First-principles data

monoclinic Pb₄SSe₂Te (Pm, No. 6)
functional: DFT-LDA
mean electron effective mass: 0.34 electron masses

SrTiO3 (Amm2), -3% uniaxial strain along [001]
functional: DFT (PBE)
remark: without LO-TO splitting
highest zone-center phonon frequency: 543 cm⁻¹
expt.: unstrained SrTiO3 (cubic perovskite, Pm-3m): highest zone-centre phonon 546 cm⁻¹ (earlier experimental reports)

TiWAl6 (P4/mmm)
functional: DFT-LDA
density of states within about 0.2 eV of the Fermi level: 0.353 states/eV per atom

tetragonal KLaTiO₄ (P4/nmm, No. 129), under an applied pressure of 2.5 GPa
functional: DFT (PBEsol)
volume: 13.7 Å³ per atom
expt.: KLaTiO4 (P4/nmm) at ambient pressure: volume 14.20 Å³/atom (298 K, diffraction)